When Ge3Si3N8 (space group #6) ((100)-plane biaxial strain: -1.2%) is calculated with DFT-PBE, the lattice constant a is 7.942 Å, the lattice constant b is 2.989 Å, the lattice constant c is 7.809 Å, the density is 4.244 g/cm³, the mean distance to the nearest neighbour is 1.772 Å and the shortest distance from Si to its first shell of neighbours is 1.739 Å. We ran LDA+U on beta-H2NiO2 ((0001)-plane biaxial strain: +1.5%) and found that its volume is 7 Å³ per atom. In the lab, unstrained H2NiO2 (P-3m1) shows a volume of 7.80 Å³/atom (293 K, diffraction). When Ge5C (space group #189) ((0001)-plane biaxial strain: +2%) is calculated with GFN1-xTB (tight binding), the computed band gap is 0.0 eV. We ran DFT-PBEsol on Ca3Cu3SbPAs (space group #174) and found that its density is 5.263 g/cm³, its mean distance to the nearest neighbour is 2.696 Å, its lattice constant a is 6.806 Å, its lattice constant c is 4.236 Å and its mean distance from the Cu site to its 12 nearest neighbours is 2.969 Å. When In2AlP2Sb (space group #44) (uniaxial strain ∥ [001]: -1%) is calculated with DFT (r2SCAN), the hole mass (harmonic mean over directions) is 0.172 m_e, the energy relative to the unstrained cell is 0.514 meV/atom and the uniaxial stress, positive in tension is -0.595 GPa. When ZnSiO3 (space group #155) is calculated with WC, the lowest optical phonon at the zone centre (negative if imaginary) is 62.57 cm⁻¹. When In (space group #225) is calculated with rev-vdW-DF2, the volume is 27 Å³ per atom. As measured, In (I4/mmm) has a volume of 26.02 Å³/atom (diffraction). We ran SevenNet-0 (machine-learned potential) on FeNiB2 (space group #31) ((001)-plane biaxial strain: -1%) and found that its energy relative to the unstrained cell is 1.470 meV/atom and its mean in-plane stress, positive in tension is -2.999 GPa. When CaCdSn6S8 (space group P-42m) is calculated with DFT (r2SCAN), the density is 3.582 g/cm³, the mean distance to the nearest neighbour is 2.714 Å, the lattice constant a is 6.396 Å, the lattice constant c is 12.71 Å and the mean distance from the Sn site to its 4 nearest neighbours is 2.799 Å. We ran DFT (r2SCAN) on Ca3Cr2O7 (space group #36) and found that its net moment is 0.0 μB per atom. When MnB4 (space group Immm) (spins alternating (001) planes) is calculated with DFT-PBE (remark: doubtful), the density of states within about 0.4 eV of the Fermi level is 0.131 states/eV per atom. When MnPt2Pd9 (space group #164) is calculated with DFT (LDA) (remark: doubtful), the net moment is 0.4 μB per atom. We ran DFT-PBE on CdIn2Ge2 (space group #141) and found that its energy of formation is 0.2 eV per atom. When MoReS2Se2 (space group #6) is calculated with PBE+D3(BJ), the volume is 18 Å³ per atom. When Ca6Bi3Br2Cl (space group P31m) is calculated with DFT-PBEsol, the energy of formation is -1.3 eV per atom. We ran DFT-PBE on RbH (space group #225) (in the CsH lattice) and found that its Poisson's ratio (Hill average) is 0.110, its longitudinal speed of sound in a polycrystal is 2.463 km/s, its transverse speed of sound in a polycrystal is 1.631 km/s and its elastic Debye temperature is 165.2 K. When eta2-AlCu (under biaxial strain of +2.4% in the (100) plane, other dimensions fixed) is calculated with EAM (force field), the energy relative to the unstrained cell is 16.39 meV/atom and the mean in-plane stress, positive in tension is 7.240 GPa. When In2Ga2PAs3 (space group Pm) (-3.6% biaxial strain in the (001) plane, other dimensions held) is calculated with PET-OMat-S (machine-learned potential), the energy relative to the unstrained cell is 30.14 meV/atom and the mean in-plane stress, positive in tension is -5.611 GPa. When CdZnTe2 (space group #156) is calculated with PW91, the shear modulus (Hill average) is 14.35 GPa, the Young's modulus (Hill average) is 38.25 GPa, the elastic constant C11 is 56.49 GPa, the elastic constant C12 is 31.03 GPa and the elastic constant C13 is 24.08 GPa. When Sr2HfTiO6 (space group #123) ((001)-plane biaxial strain: -1.5%) is calculated with DFT-PBEsol, the energy relative to the unstrained cell is 7.988 meV/atom and the mean in-plane stress, positive in tension is -6.650 GPa. When Ti3Ta2Nb3C4 (space group #156) is calculated with DFT (LDA), the density of states within about 0.4 eV of the Fermi level is 0.716 states/eV per atom. When cristobalite-type AlPO4 (space group I-4) is calculated with PET-OMAD-S+D3(BJ) (machine-learned potential), the volume is 15 Å³ per atom. In experiments on AlPO4 (P3121), the volume is 12.86 Å³/atom (diffraction). We ran PW91 on InSc2N3 (space group #164) and found that its computed band gap is 1.0 eV. When InCuGa2O4 (space group #187) is calculated with MACE-MPA-0 (machine-learned potential), the bulk modulus is 126 GPa. When MgSc2C2 (space group P-6m2) is calculated with revTPSS, the volume is 16 Å³ per atom. When SiGe (space group Cm) (+1.6% biaxial strain in the (010) plane) is calculated with Tersoff (force field), the volume is 22 Å³ per atom. We ran DFT (r2SCAN) on CsMnCl3 (space group #160) (remark: doubtful: it includes the strain energy of another functional's geometry) and found that its energy of formation is -1.9 eV per atom. As measured, CsMnCl3 (CsMnCl3-I, rhombohedral, R-3m) has a formation enthalpy of -228.8 kcal/mol (298 K, solution calorimetry). We ran SevenNet-0 (machine-learned potential) on Mn2FePt9 (space group #123) and found that its volume is 15 Å³ per atom. We ran DFT (LDA) on ScGe2SbTe5 (space group #156) (remark: doubtful: it includes the strain energy of another functional's geometry) and found that its energy of formation is -0.4 eV per atom. When Pb2NiN2 (space group #139) (external pressure of 8 GPa) is calculated with vdW-DF2, the computed band gap is 0.0 eV. We ran DFT-PBE on Al2O3 (space group #58) (external pressure of 4 GPa) and found that its volume is 12 Å³ per atom. As measured, Al2O3 (R-3c) at ambient pressure has a volume of 8.48 Å³/atom (diffraction). When NaInO2 (space group #166) (under biaxial strain of +2.4% in the (0001) plane, other dimensions fixed) is calculated with DFT-PBE, the energy relative to the unstrained cell is 11.66 meV/atom and the mean in-plane stress, positive in tension is 5.965 GPa.